## Ag<sub>3</sub>NO<sub>3</sub>Se (space group No. 161)
DFT-r2SCAN results
average volume per atom: 14.9 Å^3/atom

## Al4N2AsSb (space group Pmm2), -2% biaxial strain in the (100) plane
DFT-PBEsol results
remark: doubtful: the k-mesh, or the interpolation on it, may be too coarse
E<sub>strained</sub> − E<sub>unstrained</sub>: 8.638 meV atom⁻¹
mean in-plane stress σ<sub>∥</sub> (positive = tensile): -3.256 GPa

## MnCo<sub>3</sub>Al<sub>2</sub>Ga<sub>2</sub> (space group No. 123), P4/mmm order with 17% unlike pairs
TM results
mean density of states in a window of roughly ±0.4 eV centred on E<sub>F</sub>: 0.449 states/eV per atom
spin polarization ratio near the Fermi energy: 1.00 %
maximum spin magnetic moment on a single atom: 2.384 Bohr magnetons

## Ba<sub>2</sub>Y<sub>2</sub>O<sub>5</sub> (space group No. 12)
DFT-HSE06 results
absorption edge at α = 10 μm⁻¹: 5.651 eV
spectral reflectance at 589 nm: 10.36 %
n(589 nm): 1.949
absorption index k at 589 nm: 0.000
n(193 nm): 2.525
absorption index k at 193 nm: 0.322

## C<sub>2</sub>N<sub>4</sub>O<sub>4</sub>Te<sub>3</sub> (space group No. 15)
HSE06+D3 results
average nearest-neighbor distance at the 2-coordinate Te site: 1.958 Å

## Pb<sub>2</sub>YSbO<sub>6</sub> (space group No. 225)
DFT-HSE06 results
calculated energy band gap: 3.63 eV

## Ca<sub>2</sub>Pd<sub>2</sub>Sn<sub>3</sub>Ge (space group No. 8)
DFT-PBEsol results
mean density of states in a window of roughly ±0.2 eV centred on E<sub>F</sub>: 0.359 states/eV per atom

## ScZrTaO<sub>6</sub> (space group No. 163), on the lattice of ScTiTaO6
DFT-r2SCAN results
average electron effective mass: 1.20 m_0

## NaFeAs2O6 (space group R3)
DFT-HSE06 results
remark: not the ground state
average volume per atom: 12.6 Å^3/atom

## monoclinic CBr<sub>4</sub> (space group No. 15), at 4 GPa
HSE06+D3(BJ) results
average volume per atom: 23.4 Å^3/atom
lab value: CBr4 (C2/c) at ambient pressure: volume 31.88 Å³/atom (diffraction)

## C<sub>2</sub>H<sub>6</sub>N<sub>10</sub>O<sub>2</sub> (space group No. 2), +2% biaxial strain in the (001) plane, other dimensions held
HSE06+D3 results
mean NN distance: 1.208 Å
minimum first-shell coordination distance d<sub>min</sub> of O: 1.304 Å
first-shell O bond distance (max.): 1.304 Å

## POF (space group P21), +3.6% uniaxial strain along [001], other dimensions held
HSE06+D3 results
average electron effective mass: 1.41 m_0

## CoNiV4Se8 (space group P-1), at 10 GPa
DFT-PBEsol results
average volume per atom: 15.0 Å^3/atom

## Na2BiSbO4 (space group C2)
DFT-r2SCAN results
crystal density: 5.922 g/cm³
mean NN distance: 2.108 Å
lattice parameter along the a axis: 7.497 Å
unit-cell edge length b: 7.383 Å
unit-cell edge length c: 5.721 Å
cell angle beta (conventional cell): 128.7 °

## Cu<sub>2</sub>RhAl<sub>3</sub> (space group No. 123), on the lattice of Ru2RhAl3
WC results
mean density of states in a window of roughly ±0.2 eV centred on E<sub>F</sub>: 0.331 states/eV per atom

## AlIn<sub>3</sub>Se<sub>4</sub> (space group No. 1)
r²SCAN+D3(BJ) results
average volume per atom: 28.3 Å^3/atom

## Mn<sub>6</sub>FeGaO<sub>2</sub> (space group No. 225)
DFT-PBEsol results
remark: doubtful: the run may have ended in a false, metastable or unconverged electronic or spin state
total magnetic moment per atom: 1.90 μB per atom

## SrAg4Zn (space group P-6m2), +1% biaxial strain in the (0001) plane
optB88-vdW results
average volume per atom: 22.1 Å^3/atom

## Sc<sub>2</sub>Te<sub>3</sub> (space group No. 70), +1.5% biaxial strain in the (100) plane
MACE-MPA-0 (machine-learned potential) results
E<sub>strained</sub> − E<sub>unstrained</sub>: 2.864 meV atom⁻¹
mean in-plane stress σ<sub>∥</sub> (positive = tensile): 0.971 GPa

## ZrCo<sub>3</sub>Ge<sub>2</sub>Si<sub>2</sub> (space group No. 6)
DFT-PBEsol results
average volume per atom: 13.4 Å^3/atom

## PbSb2S4 (space group R-3m)
r²SCAN+rVV10 results
elastic stiffness c13: 22.35 GPa
elastic stiffness c33: 44.48 GPa
elastic stiffness c44: 21.97 GPa
Poisson's ratio (Voigt–Reuss–Hill average): 0.252

## NdPd2Ge2 (space group I4/mmm)
DFT-r2SCAN results
total magnetic moment per atom: 0.67 μB per atom

## VCo<sub>4</sub>Ga<sub>3</sub> (space group No. 63)
DFT-r2SCAN results
crystal density: 8.825 g/cm³
mean NN distance: 2.457 Å
lattice parameter along the a axis: 5.690 Å
unit-cell edge length b: 11.48 Å
unit-cell edge length c: 5.712 Å

## Ti4MnCo (space group Cmmm)
HISS+SOC results
mean density of states in a window of roughly ±0.2 eV centred on E<sub>F</sub>: 0.677 states/eV per atom